Computed values

Compound & Space group & System & experimental value & Functional & Remark & Result \\
\hline
Hf3Ta2 & P3m1 & - & - & PBEsol & - & density of states N(E) averaged over approximately E$_{F}$ ± 0.2 eV 1.352 states/eV per atom \\
NbTiSe$_{3}$Te & P3m1 & -0.75% (0001) biaxial strain & - & r2SCAN & doubtful: the average over energy may be far from the value at the Fermi level itself, and can even change the other way & density of states N(E) averaged over approximately E$_{F}$ ± 0.2 eV 0.771 states/eV per atom \\
Co2PtNiSi4 & Pm & +2.4% uniaxial strain along [010], other dimensions held & - & r2SCAN & - & density of states N(E) averaged over approximately E$_{F}$ ± 0.2 eV 0.175 states/eV per atom; energy relative to the unstrained structure 5.662 meV atom⁻¹; uniaxial stress σ (positive in tension) 6.326 GPa \\
AuIn4 & C2/m & -0.8% uniaxial strain along [010] & - & r²SCAN+rVV10 & - & density of states N(E) averaged over approximately E$_{F}$ ± 0.2 eV 0.376 states/eV per atom \\
PdNi$_{3}$Sn$_{4}$ & Pm & - & - & SCAN & - & density of states N(E) averaged over approximately E$_{F}$ ± 0.2 eV 0.263 states/eV per atom \\
Ni$_{3}$Cu$_{3}$Sn$_{2}$ & Pm & uniaxial strain ∥ [100]: -3%, transverse dimensions constant & - & r2SCAN & - & density of states N(E) averaged over approximately E$_{F}$ ± 0.2 eV 0.433 states/eV per atom; energy relative to the unstrained structure 8.386 meV atom⁻¹; uniaxial stress σ (positive in tension) -7.262 GPa \\
AgAl$_{4}$ & I4/mmm & lattice fixed to that of CuAl$_{4}$ & - & PBEsol & - & density of states N(E) averaged over approximately E$_{F}$ ± 0.2 eV 0.306 states/eV per atom; direction-averaged Drude plasma frequency 8.893 eV; in-plane Drude plasma frequency 9.646 eV; unscreened plasma frequency along c 7.151 eV; ρ × λ (directional average) 7.556 10⁻¹⁶ Ω m²; basal-plane ρλ 6.641 10⁻¹⁶ Ω m² \\
BaSrTiNbO$_{6}$ & F-43m & - & - & PBEsol & - & density of states N(E) averaged over approximately E$_{F}$ ± 0.2 eV 0.206 states/eV per atom \\
GaAlNP & Pmm2 & - & - & AM05 & doubtful & density of states N(E) averaged over approximately E$_{F}$ ± 0.2 eV 0.046 states/eV per atom \\
TiNbCN & R3m & - & - & vdW-DF & - & density of states N(E) averaged over approximately E$_{F}$ ± 0.2 eV 0.379 states/eV per atom \\
Ag$_{5}$NiSn$_{2}$ & Pm & - & - & r2SCAN & - & density of states N(E) averaged over approximately E$_{F}$ ± 0.2 eV 0.364 states/eV per atom \\
Ti2GaSeS2 & C2 & +2.4% uniaxial strain along [010], other dimensions held & - & PBEsol & - & density of states N(E) averaged over approximately E$_{F}$ ± 0.2 eV 0.676 states/eV per atom; energy relative to the unstrained structure 3.323 meV atom⁻¹; uniaxial stress σ (positive in tension) 2.830 GPa \\
Fe$_{2}$CoPt$_{2}$Ru$_{3}$ & Pmm2 & lattice fixed to that of Fe$_{2}$CoPt$_{2}$Ni$_{3}$ & - & PBE & - & density of states N(E) averaged over approximately E$_{F}$ ± 0.2 eV 1.188 states/eV per atom; spin polarisation near the Fermi level 3.43 %; largest local magnetic moment (spin contribution) 2.486 Bohr magnetons \\
MoCo$_{3}$GeSi$_{3}$ & R3 & P = 4 GPa & - & PBE & - & density of states N(E) averaged over approximately E$_{F}$ ± 0.2 eV 0.759 states/eV per atom \\
purple plague (gold dialuminide) & Fm-3m & P = 10 GPa & - & r2SCAN & - & density of states N(E) averaged over approximately E$_{F}$ ± 0.2 eV 0.279 states/eV per atom; average Fermi velocity 11.38 10⁵ m/s \\
TaZrTe$_{4}$ & P2/m & lattice fixed to that of TaPtTe$_{4}$ & - & PW91 & - & density of states N(E) averaged over approximately E$_{F}$ ± 0.2 eV 0.631 states/eV per atom \\
TiNbVSi6 & P2 & - & - & rev-vdW-DF2 & - & density of states N(E) averaged over approximately E$_{F}$ ± 0.2 eV 0.302 states/eV per atom \\
CrPtTe$_{4}$ & P2/m & P = 2 GPa & - & r2SCAN & - & density of states N(E) averaged over approximately E$_{F}$ ± 0.2 eV 0.322 states/eV per atom; spin polarisation near the Fermi level 5.46 %; largest local magnetic moment (spin contribution) 3.052 Bohr magnetons \\
AgIn & P3m1 & +2.4% (0001) biaxial strain & - & SCAN & doubtful: the k-mesh, or the interpolation on it, may be too coarse & density of states N(E) averaged over approximately E$_{F}$ ± 0.2 eV 0.330 states/eV per atom \\
Hf$_{3}$TiN$_{4}$ & C2/m & -0.75% (010) biaxial strain & - & PBEsol & - & density of states N(E) averaged over approximately E$_{F}$ ± 0.2 eV 0.367 states/eV per atom \\
Sr$_{2}$IrO$_{2}$S$_{2}$ & Imm2 & - & - & vdW-DF-C09 & - & density of states N(E) averaged over approximately E$_{F}$ ± 0.2 eV 0.437 states/eV per atom; largest local magnetic moment (spin contribution) 0.000 Bohr magnetons \\
TiHfCN & R3m & +1.2% axial strain in the [1-100] direction & - & PBEsol & - & density of states N(E) averaged over approximately E$_{F}$ ± 0.2 eV 0.306 states/eV per atom; average Fermi velocity 6.447 10⁵ m/s \\
κ-Co3AlC & Pm-3m & +1.5% shear strain between [110] and [001] & - & PBEsol & doubtful & density of states N(E) averaged over approximately E$_{F}$ ± 0.2 eV 0.492 states/eV per atom \\
CsCl-type iron monoaluminide & - & - & ordered moment = 0 μB (for Fe) & revPBE & - & density of states N(E) averaged over approximately E$_{F}$ ± 0.2 eV 1.143 states/eV per atom; average Fermi velocity 2.974 10⁵ m/s; spin polarisation near the Fermi level -77.56 %; largest local magnetic moment (spin contribution) 0.758 Bohr magnetons \\
Pt$_{3}$NiGe$_{2}$Si$_{2}$ & Pm & - & - & PBE & - & density of states N(E) averaged over approximately E$_{F}$ ± 0.2 eV 0.285 states/eV per atom \\
Mn$_{6}$ZnAlC$_{2}$ & P4/mmm & - & - & PBE & - & density of states N(E) averaged over approximately E$_{F}$ ± 0.2 eV 0.787 states/eV per atom; spin polarisation near the Fermi level -39.80 %; largest local magnetic moment (spin contribution) 2.217 Bohr magnetons \\
Ti$_{4}$CN & I-4m2 & - & - & LDA & - & density of states N(E) averaged over approximately E$_{F}$ ± 0.2 eV 0.518 states/eV per atom \\
WBiI & P-6m2 & P = 4 GPa & - & LDA & - & density of states N(E) averaged over approximately E$_{F}$ ± 0.2 eV 0.872 states/eV per atom \\
Sr2CuO2I2 & I4/mmm & -2.4% uniaxial strain along [110] & - & PBE+D3(BJ) & doubtful & density of states N(E) averaged over approximately E$_{F}$ ± 0.2 eV 0.138 states/eV per atom \\
NbAg & Pm-3m & - & - & PBEsol & - & density of states N(E) averaged over approximately E$_{F}$ ± 0.2 eV 0.845 states/eV per atom; average Fermi velocity 3.652 10⁵ m/s; relative total energy (Cmmm phase taken as zero) 289.3 meV atom⁻¹ \\
PdAg$_{2}$Cu$_{3}$Sn$_{2}$ & Pm & shear strain of +4.5% between the [010] and [001] directions & - & LDA (VWN) & - & density of states N(E) averaged over approximately E$_{F}$ ± 0.2 eV 0.302 states/eV per atom \\
NbNiAl$_{2}$ & Fm-3m & - & - & PBEsol & - & density of states N(E) averaged over approximately E$_{F}$ ± 0.2 eV 0.982 states/eV per atom; average Fermi velocity 2.680 10⁵ m/s \\